- SrAl2NbO6 in R32: DFT (PBEsol) ρ 5.404 g/cc, average nearest-neighbor distance 1.949 Å, a-axis lattice constant 5.234 Å, unit-cell edge length c 12.84 Å, average nearest-neighbor distance at the 3-coordinate Nb site 2.014 Å
- Cs4BiTaCl12 in R-3m, -1% isotropic strain within the (0001) plane: PET-MAD-S 1.6+D3(BJ) (machine-learned potential) strain energy Es 0.460 meV per atom, mean in-plane stress (negative in compression) -0.245 GPa
- In2GaAlO6 in Cm: WC heat of formation -2.02 eV/atom
- Sr3HfMn2O9 in P4mm, -2.25% biaxial strain in the (001) plane: DFT (LDA) net magnetic moment μ 0.01 μ_B/atom
- Cs2CdS2O6 in R-3m, at 1.5 GPa: DFT (PBEsol) volume change -4.051 %
- Ru4GeSi3 in R3: DFT (LDA) (remark: doubtful: it includes the strain energy of another functional's geometry) heat of formation -0.56 eV/atom
- PtNi3Si4 in Pm, at a pressure of 5 GPa: DFT (PBE) a-axis lattice constant 5.231 Å, lattice constant b 3.408 Å, unit-cell edge length c 5.687 Å, ρ 7.919 g/cc, average nearest-neighbor distance 2.305 Å, shortest Pt nearest-neighbour distance 2.374 Å
- ilmenite zinc metastannate: HSE06@PBE computed smallest valence-to-conduction band gap at the same k-point 3.371 eV; vs observed: optical gap 3.7 eV (at an unstated temperature, by optical absorption)
- ZrTa2C3 in P-3m1: AM05 density of states N(E) averaged over approximately EF ± 0.4 eV 0.284 states/eV per atom
- Ta2Nb2VN5 in C2/m, at 6 GPa: PET-OMAD-S (machine-learned potential) V/N 10.0 Å³/atom
- TaW2CN2 in P-6m2: PET-OMAD-S (machine-learned potential) lowest optical-branch frequency at the BZ center (negative for an imaginary mode) 116.8 cm^-1
- In2Ga3N5 in R3m, -1% isotropic strain within the (0001) plane: DFT (PBEsol) V/N 12.8 Å³/atom